Computed values

compound, space group, case, method, remark, result, observed
CuAsF5, C2/c, "Cl atom occupying a F lattice site (ClF) (next to 1 As), site fraction 1/20", HSE06+D3(BJ), not the ground state; doubtful, calculated largest gap near E_F 4.048 eV, -
wurtzite AlN, P63mc, -, DFT-HSE06, -, calculated largest gap near E_F 5.618 eV; calculated HOMO-LUMO energy gap ΔE_HL 5.618 eV, band gap = 6.0 eV (direct)
SiSSe, C2/m, -, DD-r2SCANH, -, calculated largest gap near E_F 3.989 eV; calculated HOMO-LUMO energy gap ΔE_HL 3.989 eV, -
RhCsSe2, R3m, "neutral Se vacancy (VSe) (site 1 of 2), periodic cell with 28 atoms", DD-r2SCANH, -, calculated largest gap near E_F 0.906 eV; calculated HOMO-LUMO energy gap ΔE_HL 0.906 eV, -
SnGe2Si3N8, R-3m, -, DFT-HSE06, -, calculated largest gap near E_F 3.291 eV; calculated HOMO-LUMO energy gap ΔE_HL 3.291 eV, -
BiAlCdTe, R3m, -, PBE0, -, calculated largest gap near E_F 1.149 eV; calculated HOMO-LUMO energy gap ΔE_HL 1.149 eV, -
Al2MgO4, Cmcm, "Co atom occupying a Mg lattice site (CoMg), site fraction 1/6", DFT-HSE06, -, calculated largest gap near E_F 5.074 eV; calculated HOMO-LUMO energy gap ΔE_HL 5.074 eV; net spin magnetization integrated over the cell 3 μB; largest single-site spin moment (m_max) 2.686 μB, -
Ga2Al2AsSb3, C2, "P substituting for As, 1 in 4", evGW0@r2SCAN, -, calculated largest gap near E_F 1.245 eV; calculated HOMO-LUMO energy gap ΔE_HL 1.245 eV, -
Zn2HgS2Se, P3m1, "Mg atom occupying a Hg lattice site (MgHg), site fraction 1/4", DFT-r2SCAN, -, calculated largest gap near E_F 1.373 eV; calculated HOMO-LUMO energy gap ΔE_HL 1.373 eV, -
In2CdO4, I41/amd, "Bi atom occupying a Cd lattice site (BiCd), site fraction 1/4", vdW-DF-cx, -, calculated largest gap near E_F 0.968 eV; calculated HOMO-LUMO energy gap ΔE_HL 0.000 eV, -
Mo3W2S2Se8, -, two-dimensional crystal, WC, -, calculated largest gap near E_F 1.468 eV; calculated HOMO-LUMO energy gap ΔE_HL 1.468 eV, -
NaFr2AsBr6, Fm-3m, "neutral Fr vacancy (VFr), periodic cell with 40 atoms", DFT-r2SCAN, -, calculated largest gap near E_F 2.666 eV; calculated HOMO-LUMO energy gap ΔE_HL 0.000 eV, -
Zn2Tl12Ba7S14, P1, closely spaced dopants, HISS, -, calculated largest gap near E_F 2.269 eV; calculated HOMO-LUMO energy gap ΔE_HL 2.269 eV, -
BaSr2ZnF8, P2/m, "neutral F vacancy (4-fold site), 36-atom cell", r2SCAN+rVV10, -, calculated largest gap near E_F 3.720 eV; calculated HOMO-LUMO energy gap ΔE_HL 1.000 eV, -
Cd6S4SeTe, R3, "neutral S vacancy (VS) (site 1 of 2), periodic cell with 24 atoms", DFT-HSE06, -, calculated largest gap near E_F 1.851 eV; calculated HOMO-LUMO energy gap ΔE_HL 1.851 eV, -
SnMn2ZnO6, R3, "Se atom occupying an O lattice site (SeO) (3-fold site), site fraction 1/24", HISS, -, calculated largest gap near E_F 0.623 eV; calculated HOMO-LUMO energy gap ΔE_HL 0.541 eV; net spin magnetization integrated over the cell 32 μB; largest single-site spin moment (m_max) 3.706 μB, -
PdGeSe3, C2/m, "Ga atom occupying a Ge lattice site (GaGe), site fraction 1/6", r2SCAN+rVV10, -, calculated largest gap near E_F 0.872 eV; calculated HOMO-LUMO energy gap ΔE_HL 0.000 eV, -
SnHg2SiP4, I-4, "As atom occupying a P lattice site (AsP), site fraction 1/16", DFT-HSE06, -, calculated largest gap near E_F 1.117 eV; calculated HOMO-LUMO energy gap ΔE_HL 1.117 eV, -
Mg3N2, P63/mmc, "C atom occupying a N lattice site (CN) (5-fold site), site fraction 1/28", DFT-HSE06, doubtful, calculated largest gap near E_F 1.147 eV, undoped Mg3N2 (Ia-3): band gap = 2.8 eV
zinc-blende GaSb, F-43m, -, sX-LDA, -, calculated largest gap near E_F 0.434 eV; calculated HOMO-LUMO energy gap ΔE_HL 0.434 eV, "band gap = 0.68 eV (sphalerite, 298 K)"
Al3Ga5P2As6, Pm, -, DFT-HSE06, -, calculated largest gap near E_F 1.940 eV; calculated HOMO-LUMO energy gap ΔE_HL 1.940 eV, -
GaCrMgS4, Imma, -, N12, -, calculated largest gap near E_F 0.650 eV; calculated HOMO-LUMO energy gap ΔE_HL 0.650 eV, -
columbite TiO2, -, "Cu atom occupying a Ti lattice site (CuTi), x_Cu = 25%", DFT-HSE06, -, calculated largest gap near E_F 1.852 eV; calculated HOMO-LUMO energy gap ΔE_HL 0.539 eV; net spin magnetization integrated over the cell 1 μB; largest single-site spin moment (m_max) 0.497 μB, "TiO2 (Pbcn): band gap = 3.18 eV (powder, nanostructure, valence-loss EELS and UV-VIS diffuse reflectance)"
wurtzite ZnTe, P63mc, "Sn substituting for Zn, 1 in 18", PBEsol0, -, calculated largest gap near E_F 1.892 eV; calculated HOMO-LUMO energy gap ΔE_HL 1.892 eV, "ZnTe (P63mc): band gap = 2.3 eV (nanostructure, micro-photoluminescence of single nanowires at room temperature)"
Ba2GeTe2F2, P-4m2, -, rev-vdW-DF2, -, calculated largest gap near E_F 0.520 eV; calculated HOMO-LUMO energy gap ΔE_HL 0.520 eV, -
HfGa2Cd3O8, P1, "Al atom occupying a Cd lattice site (AlCd) (site 3 of 3), site fraction 1/6", DFT-HSE06, -, calculated largest gap near E_F 2.550 eV; calculated HOMO-LUMO energy gap ΔE_HL 0.000 eV, -
NbTaAl2O8, Cm, "neutral He at an interstitial site (He(i)), periodic cell with 36 atoms", GW (G0W0 from r2SCAN), -, calculated largest gap near E_F 5.972 eV; calculated HOMO-LUMO energy gap ΔE_HL 5.972 eV, -
ordered Sn0.0625Ge0.1875Si0.75, Cm, "neutral antisite Sn on the Ge sublattice (SnGe) (site 3 of 3), periodic cell with 48 atoms", HISS, -, calculated largest gap near E_F 0.623 eV; calculated HOMO-LUMO energy gap ΔE_HL 0.623 eV, -
Zn2Hg3Cd2Te7, P1, -, r2SCAN+D4, -, calculated largest gap near E_F 0.479 eV; calculated HOMO-LUMO energy gap ΔE_HL 0.479 eV, -
Sr2CuO2At, R-3m, "neutral Cu-on-At antisite, 42-atom cell", DFT-HSE06, -, calculated largest gap near E_F 2.708 eV; calculated HOMO-LUMO energy gap ΔE_HL 2.708 eV, -
Cd7S6Se, R3m, -, HSE12s, -, calculated largest gap near E_F 1.794 eV; calculated HOMO-LUMO energy gap ΔE_HL 1.794 eV, -
InBi3S6, Cmc21, -, vdW-DF-cx, -, calculated largest gap near E_F 1.492 eV; calculated HOMO-LUMO energy gap ΔE_HL 1.492 eV, -